Simulation summary

In experiments on unstrained PbSe (Fm-3m), the electron mass is 0.07 m_e (300 K).
Task: estimate the WC result for rock-salt lead monoselenide (space group Fm-3m, #225) (uniaxial strain ε = +4.5% along [001]).
Answer: me* 0.12 m0

Experimentally, RbI (Fm-3m) has an electron mass of 0.365 mₑ (the bare band mass, the polaron's being 0.72).
Q: What does PBE give for NaCl-type rubidium iodide?
A: The me* is 0.33 m0.

Task: estimate the PBE result for cubic Na4Br3Cl (space group Pm-3m, #221).
Answer: me* 0.33 m0

Q: What does PBEsol give for BN (space group F-43m) (+2% biaxial strain in the (001) plane, other dimensions held)?
A: The me* is 0.39 m0.

Task: estimate the PBEsol result for fluorite-type strontium difluoride (under biaxial strain of +0.75% in the (110) plane).
Answer: me* 0.51 m0

Q: What does LDA give for Rb3VO8 (space group I-42m)?
A: The me* is 2.74 m0.

Task: estimate the GLLB-SC result for Li3Sb (space group Fm-3m) (+1.8% shear strain between [001] and [110]) (remark: doubtful: differences from other cells or methods may come from unequal k-meshes, smearings or other settings).
Answer: me* 0.36 m0

Measurements on KTaO3 (perovskite, Pm-3m) at ambient pressure find an electron mass of 0.8 m_e (density-of-states, Seebeck coefficient).
Task: estimate the LAK result for cubic potassium tantalum oxide (P = 15 GPa).
Answer: me* 0.42 m0

Task: estimate the PBEsol result for hexagonal BaLiAs (space group P-6m2, #187) (P = 0.5 GPa).
Answer: me* 0.12 m0

Measurements on CuI (F-43m) find an electron mass of 0.33 m_e.
Task: estimate the PBE result for gamma-cuprous iodide.
Answer: me* 0.15 m0

Q: What does r²SCAN+D3(BJ) give for trigonal Be2CaP2 (space group P-3m1, #164) (constrained to the CaBe2As2 lattice)?
A: The me* is 0.41 m0.

Task: estimate the PBE result for tetragonal AlB2N2P (space group I-4m2, #119) (under biaxial strain of +2.4% in the (001) plane).
Answer: me* 0.38 m0

Q: What does PBEsol give for cubic caesium auride (space group Pm-3m, #221) (-3.6% strain along [001], no Poisson relaxation) (remark: doubtful)?
A: The me* is 0.21 m0.

Task: estimate the PBE result for rhombohedral CdPb3Te4 (space group R-3m, #166).
Answer: me* 0.13 m0

Q: What does PBE give for ScYN2 (space group R3m) (on the lattice of ScInN2)?
A: The me* is 0.95 m0.

In experiments on BP (F-43m), the electron mass is 0.67 m_e (zincblende, 300 K).
Task: estimate the PBE result for zinc-blende BP (space group F-43m).
Answer: me* 0.31 m0

Q: What does PBEsol give for B3 beryllium selenide?
A: The me* is 0.34 m0.

Q: What does GLLB-SC give for MgZnSSe (space group Pmm2) (+1.6% biaxial strain in the (010) plane)?
A: The me* is 0.22 m0.

Q: What does PBEsol give for trigonal ZnMgTe2 (space group P3m1, #156)?
A: The me* is 0.11 m0.

Q: What does LDA give for CdZn2S3 (space group P3m1)?
A: The me* is 0.15 m0.

Q: What does PBE give for hexagonal SiGe (space group P-6m2, #187)?
A: The me* is 0.40 m0.

Q: What does r²SCAN give for cubic perovskite HgCsF3 (P = 5 GPa)?
A: The me* is 0.35 m0.

Q: What does PBE give for antifluorite disodium sulfide (space group Fm-3m, #225)?
A: The me* is 0.29 m0.

As measured, CdSe (F-43m) has an electron mass of 0.119 m_e (film, doped, 10.5 nm, 4.2 K, cyclotron resonance).
Task: estimate the PBEsol result for zinc-blende cadmium(II) selenide (space group F-43m, #216) (under biaxial strain of -1% in the (001) plane).
Answer: me* 0.05 m0